Calculated properties

Formula & Space group & Theory & Remark & Result & measured \\
\hline
SrBi2Te2S2 & No. 166 & r²SCAN+rVV10 & - & atomic volume 30.8 Å³/atom & - \\
Na2PdBr6 & No. 87 & r²SCAN+rVV10 & - & atomic volume 28.1 Å³/atom & - \\
BaNiOsO6 & P312 & r²SCAN+U & - & atomic volume 14.8 Å³/atom & - \\
K6TlP3 & No. 1 & HSE06 hybrid DFT & - & theoretical Eg 1.44 eV & - \\
Co4Fe5Ge3O16 & No. 8 & r²SCAN+U & the magnetic order is undecided & magnetization M 1.00 μB/atom & - \\
LiCaAlF6 & No. 149 & HSE06 hybrid DFT & - & theoretical Eg (direct) 9.91 eV; density ρ 3.06 g cm⁻³ & LiCaAlF6 (P-31c): optical gap 10.7 eV (optical absorption edge); LiCaAlF6 (trigonal, P-31c): density 2.99 g/cm³ (300 K) \\
Li4NF & P4/nbm & HSE06 hybrid DFT & - & atomic volume 9.3 Å³/atom & - \\
Na3Li4Cu2Cl11 & No. 2 & r2SCAN meta-GGA & - & ΔHf -1.64 eV per atom & - \\
LaNiBe12 & No. 226 & PBEsol, harmonic & - & softest optical mode frequency at q = 0 in GGA-PBEsol (negative if unstable) 128 cm⁻¹; PBEsol wavenumber of the highest mode at q = 0 with no LO-TO correction 592 cm⁻¹; minimum phonon wavenumber over wave vectors that double the unit cell (DFT-PBEsol, negative when imaginary) 112 cm⁻¹; most negative phonon frequency (PBEsol, 0 if no imaginary modes) 0 cm⁻¹; ω_max (PBEsol phonons) 596 cm⁻¹; ⟨ωph⟩ from PBEsol 419 cm⁻¹ & - \\
WN2 & No. 59 & HSE06 hybrid DFT & - & theoretical Eg 1.05 eV & - \\
LiGaI3 & No. 12 & r²SCAN+rVV10 & - & atomic volume 35.2 Å³/atom & LiGaI3 (P21/m): volume 34.32 Å³/atom (diffraction) \\
ZrPSe & Immm & r2SCAN meta-GGA & - & magnetization M 0.00 μB/atom & - \\
La3SbSe3 & No. 161 & HSEsol & - & ΔHf -2.09 eV per atom & - \\
Gd2MnC4 & No. 23 & r2SCAN meta-GGA & - & theoretical Eg 0.00 eV & - \\
KAs4O6I & No. 191 & r²SCAN+rVV10 & - & magnetization M 0.00 μB/atom & - \\
EuSnF7 & No. 4 & r2SCAN meta-GGA & - & largest atom-resolved magnetic moment 5.86 μB; saturation magnetisation μ_0M_s 0.50 T; energy gain of the FM state over the most stable alternative spin configuration 0.0 meV per magnetic atom & - \\
Li4BaTe3 & R-3m & HSE06 hybrid DFT & - & theoretical Eg 2.76 eV & - \\
NaBe(CO3)(OH) & No. 4 & r²SCAN+rVV10 & - & atomic volume 9.5 Å³/atom & - \\
ordered Rb0.5Na2.5As & No. 164 & HSE06 hybrid DFT & - & theoretical Eg (direct) 0.74 eV & - \\
β-NaN3 & - & GGA-PBE & - & theoretical Eg 4.06 eV & - \\
Th2Fe17 & No. 166 & r2SCAN meta-GGA & - & atomic volume 14.1 Å³/atom & volume 13.95 Å³/atom (diffraction) \\
Sc3AsSe3 & No. 221 & r2SCAN meta-GGA & - & ΔHf -1.75 eV per atom & - \\
CsMnF5 & No. 62 & r²SCAN+U & - & ΔHf -2.80 eV per atom & - \\
orthorhombic Sr2Si & - & the RPA on formation and cohesion (on PBEsol's orbitals) & - & cohesive energy in the random-phase approximation 2.87 eV per atom; formation energy E_f at the RPA level -0.42 eV per atom & formation enthalpy -119.1 kJ/mol (powder, 298 K, Knudsen effusion mass spectrometry and weight loss) \\